compound & space group & system & functional & remark & result & experiment \\
\hline
orthorhombic TiNbCo4Al2 & #25 & -1% [001] uniaxial strain & PBEsol & - & atomic volume 12.5 A^3/atom & - \\
cubic CsW2O6 & #227 & under biaxial strain of +1% in the (001) plane & PBE & doubtful: the average over energy may be far from the value at the Fermi level itself, and can even change the other way & electronic density of states near the Fermi level (within about 0.4 eV) 0.506 states/eV per atom & - \\
tetragonal Nb4TiN5 & #139 & - & PBEsol & doubtful: it includes the strain energy of another functional's geometry & E_form -1.55 eV atom⁻¹ & - \\
TbLaTe6 & - & nanosheet, +0.8% equibiaxial in-plane strain & r²SCAN & - & electronic density of states near the Fermi level (within about 0.2 eV) 0.239 states/eV per atom; spin polarization ratio near the Fermi energy -9.61 %; maximum site-projected spin moment 5.968 μB & - \\
TaW5N6 & P3m1 & - & PBE & - & E_form -0.17 eV atom⁻¹ & - \\
Na6CSe & P-6m2 & - & SCAN & doubtful: it includes the strain energy of another functional's geometry & E_form 0.05 eV atom⁻¹ & - \\
orthorhombic HZO & #59 & -1.6% [100] uniaxial strain & PBEsol & - & atomic volume 10.9 A^3/atom & - \\
orthorhombic GeSiO4 & #20 & under biaxial strain of +1% in the (010) plane & PBEsol & - & total energy per atom referenced to zero strain 0.405 meV atom⁻¹; half-trace of the in-plane stress tensor (compression negative) 0.436 GPa & - \\
trigonal VSnS2Se2 & #156 & under biaxial strain of +1.5% in the (0001) plane & PBE+D3(BJ) & - & strain component in the direction normal to (0001) -1.131 % & - \\
monoclinic Hg4SSe2Te & #8 & - & HSE03 & - & calculated energy band gap 0.00 eV & - \\
tin(II) sulfide & - & nanosheet & HSE06@PBE & - & conduction band minimum below the vacuum level 2.89 eV & - \\
rhombohedral BaHfN2 & #160 & (0001) biaxial strain, ε∥ = +2.4%, ε⊥ = 0 & HSE06@PBE & - & calculated Eg (direct) 3.271 eV & unstrained BaHfN2 (P4/nmm): smallest direct gap = 2.18 eV (298 K, diffuse reflectance) \\
ScInN2 & P3m1 & - & optB88-vdW & - & calculated Eg (direct) 1.355 eV & - \\
trigonal InBPAs & #156 & under biaxial strain of +1.6% in the (10-10) plane & PBEsol & - & atomic volume 19.5 A^3/atom & - \\
InGaSeTe & - & nanosheet, +1.2% equibiaxial in-plane strain & PBE & - & effective mass of electrons 0.16 m₀ & - \\
bct carbon & #139 & - & GW (G0W0 from PBE) & - & calculated energy band gap 3.60 eV & C (phase not stated): band gap = 5.5 eV (293 K, insulating carbon) \\
tetragonal HfGeSi2O8 & #119 & - & HSE06 & - & calculated Eg (direct) 2.861 eV & - \\
monoclinic Sc2InAl3Mg3O12 & #8 & - & r²SCAN & - & minimum distance from O to its nearest neighbors 1.846 angstrom; d_max from O to its first coordination shell 2.187 angstrom & - \\
Pb4SnS3Te2 & I4mm & - & r²SCAN & - & calculated Eg (direct) 0.151 eV & - \\
Ag & Im-3m & - & revPBE & - & atomic volume 18.9 A^3/atom & Ag (Fm-3m): volume = 17.06 Å³/atom (diffraction) \\
tetragonal Mg3ZnO4 & #123 & - & PBE0+D3(BJ)-ATM & - & calculated Eg (direct) 6.057 eV & - \\
V2CdP2 & P4mm & at 10 GPa & PBEsol & - & atomic volume 16.1 A^3/atom & - \\
MoN & P63/mmc & +1.6% biaxial strain in the (10-10) plane, other dimensions held & r²SCAN & - & calculated energy band gap 0.00 eV & unstrained MoN (P63mc): band gap = 0 eV (a metal, no gap) \\
monoclinic CsRbGa6 & #8 & under +5.4% shear between [010] and [100] & PBEsol & - & average nearest-neighbor distance 2.798 angstrom; minimum distance from Rb to its nearest neighbors 3.517 angstrom; d_max from Rb to its first coordination shell 4.238 angstrom & - \\
LiAuSb & P4/nmm & - & MACE-MPA-0 (machine-learned potential) & - & lowest ω_opt(Γ) (< 0 if imaginary) -39.15 cm^-1 & - \\
orthorhombic Ti8CN7 & #65 & under biaxial strain of +3% in the (001) plane & r²SCAN & - & d_max from Ti to its first coordination shell 2.225 angstrom; strain component in the direction normal to (001) -1.243 % & - \\
MnFeNi6 & Cmmm & - & SevenNet-0 (machine-learned potential) & - & E_form -0.04 eV atom⁻¹ & - \\
monoclinic PbGe3Se4 & #8 & under biaxial strain of -1% in the (010) plane & HSE06 & - & calculated Eg (direct) 0.524 eV & - \\
orthorhombic TaW & #65 & +3% [010] uniaxial strain & r²SCAN & - & calculated energy band gap 0.00 eV & - \\
hexagonal In2SeS & #186 & - & LDA & - & calculated Eg (direct) 0.355 eV & - \\
orthorhombic La2YAl3O9 & #65 & under biaxial strain of +2% in the (001) plane & MACE-MPA-0 (machine-learned potential) & - & total energy per atom referenced to zero strain 9.559 meV atom⁻¹; half-trace of the in-plane stress tensor (compression negative) 6.853 GPa & - \\
rutile MgF2 & P42/mnm & - & PBE & - & atomic volume 11.3 A^3/atom & volume = 10.87 Å³/atom (diffraction) \\